## Ir2GaAs (P-6m2)
PBE results
volume: 16.7 Å³/atom

## nantokite (CuCl), under uniaxial strain of +3% in the [110] direction
PET-OMAD-S+D3(BJ) (machine-learned potential) results
volume: 17.9 Å³/atom
experiment: unstrained CuCl (F-43m): volume = 19.90 Å³/atom (diffraction)

## Ag2CuAl2 (Immm)
PBE results
volume: 15.9 Å³/atom

## ZrTi2N3 (P-3m1)
LDA results
volume: 9.9 Å³/atom

## In2GaAs3 (I-4m2), +2.4% isotropic strain within the (001) plane
PET-OMat-S (machine-learned potential) results
volume: 28.3 Å³/atom

## CoNi2Si6 (Immm)
PBE results
volume: 13.1 Å³/atom

## LiScAs2O7 (C2), -2.4% uniaxial strain along [100]
PBEsol results
volume: 12.4 Å³/atom

## Mo2C (Pbcn), +1.5% uniaxial strain along [100]
PBE results
volume: 12.5 Å³/atom

## rock-salt BaS, under uniaxial strain of +1% in the [110] direction
PET-OMAD-S (machine-learned potential) results
volume: 32.1 Å³/atom
experiment: unstrained BaS (Fm-3m): volume = 32.58 Å³/atom (diffraction)

## BaSrTi2O6 (I4mm), -1.2% biaxial strain in the (001) plane
rigid-ion Morse (force field) results
remark: doubtful
volume: 12.3 Å³/atom

## SnGeSi6 (P1)
PBE results
volume: 22.5 Å³/atom

## MgSnN2 (I-42d)
PW91 results
volume: 14.2 Å³/atom

## Y6ScInN8 (C2/m), -1% biaxial strain in the (001) plane
PBEsol results
volume: 13.5 Å³/atom

## Ta5NbRu6 (C2/m), under 4 GPa pressure
r2SCAN results
volume: 15.6 Å³/atom

## Hf2TiVN4 (Cmmm), +2% isotropic strain within the (001) plane
MACE-MPA-0 (machine-learned potential) results
volume: 10.9 Å³/atom

## Ti2PdZn (P4/mmm)
PBEsol results
volume: 15.1 Å³/atom